{"compound": "PdO2F5", "space_group": "P1", "system": "at 1.5 gigapascals", "method": "rev-vdW-DF2", "589 nm reflectivity [%]": 30.49, "refractive index n (λ = 193 nm)": 0.198, "extinction coefficient at 193 nm": 0.876}
{"compound": "WInO4", "space_group": "P-3m1", "method": "HSE06+BSE", "remark": "doubtful: the result may have an error that comes from the set-up or the analysis", "energy of the lowest optically active exciton [eV]": 4.226}
{"compound": "TiPt2S2Se4", "space_group": "Cm", "system": "[100]–[010] shear strain: +4.5%", "method": "HSE06+D3", "mean nearest-neighbour distance [Å]": 2.413, "minimum first-shell coordination distance d_min of S [Å]": 2.359, "maximum first-shell S–neighbour separation r_max [Å]": 2.529}
{"compound": "HfZr2N", "space_group": "Cmc2_1", "system": "biaxially strained by -4.5% in the (010) plane", "method": "DFT-r2SCAN", "DOS within ~0.2 eV of EF [states/eV per atom]": 0.644, "strain energy [meV/atom]": 67.13, "average in-plane stress (tensile positive) [GPa]": -13.99}
{"compound": "weberite-type Gd3NbO7", "space_group": "C222_1", "system": "at 15 gigapascals", "method": "DFT-PBEsol", "maximum first-shell Gd–neighbour separation r_max [Å]": 2.513, "volumetric change [%]": -8.376}
{"compound": "CoPdZnO4", "space_group": "Imma", "method": "DFT-r2SCAN", "DOS within ~0.4 eV of EF [states/eV per atom]": 0.341}
{"compound": "Ca2ScNbO6", "space_group": "Fm-3m", "method": "DFT (LDA)", "volume [Å3/atom]": 12.3}
{"compound": "Co2Rh2NiAg", "space_group": "Amm2", "method": "SevenNet-0 (machine-learned potential)", "G_VRH [GPa]": 58.37, "Young's modulus (Voigt–Reuss–Hill average) [GPa]": 159.3, "ν (Hill average)": 0.365, "polycrystalline longitudinal sound velocity [km s⁻¹]": 5.207, "polycrystalline shear wave velocity [km s⁻¹]": 2.403, "Debye temperature ΘD from the average sound velocity [K]": 339.1}
{"compound": "C18H12N4", "space_group": "P-1", "system": "at 1 gigapascals", "method": "rVV10", "volume [Å3/atom]": 9.8, "observed": "C18H12N4 (P-1) at ambient pressure: volume 11.19 Å³/atom (295 K, diffraction)"}
{"compound": "HfSn2SSe5", "space_group": "P3m1", "system": "+0.75% uniaxial strain along [1-100]", "method": "rev-vdW-DF2", "volume [Å3/atom]": 25.5}
{"compound": "Ca2SnO4", "space_group": "Fddd", "method": "r2SCAN+D3(BJ)", "volume [Å3/atom]": 15.2, "observed": "Ca2SnO4 (Pbam): volume 13.02 Å³/atom (diffraction)"}
{"compound": "SrTiPb2O6", "space_group": "F-43m", "method": "EV93", "me* [m_e]": 0.37}
{"compound": "Cs4Sr2Cl4IBr3", "space_group": "Amm2", "method": "DFT-r2SCAN", "density [g/cc]": 3.400, "mean nearest-neighbour distance [Å]": 3.136, "a-axis length [Å]": 7.987, "lattice parameter b [Å]": 7.988, "c lattice constant [Å]": 18.61, "average of the 6 shortest interatomic distances from the Sr site [Å]": 2.911}
{"compound": "Mn2Cu3Ge", "space_group": "P6_3/mmc", "method": "OFR2", "remark": "not the ground state", "DOS within ~0.4 eV of EF [states/eV per atom]": 0.584, "spin polarization near the Fermi level [%]": -40.27, "largest local magnetic moment (spin contribution) [μB]": 3.805}
{"compound": "HfTiVS6", "space_group": "P3m1", "system": "in the HfTiVSe6 lattice", "method": "r2SCAN+D3(BJ)", "magnetization M [μB per atom]": 0.11}
{"compound": "V5MnCo4", "space_group": "P4/mmm", "method": "PBEsol+DMFT", "largest persistent d-electron local moment in the paramagnet [μB]": 0.831, "highest instantaneous on-site magnetic moment of the d electrons [μB]": 1.990, "effective mass enhancement": 2.109}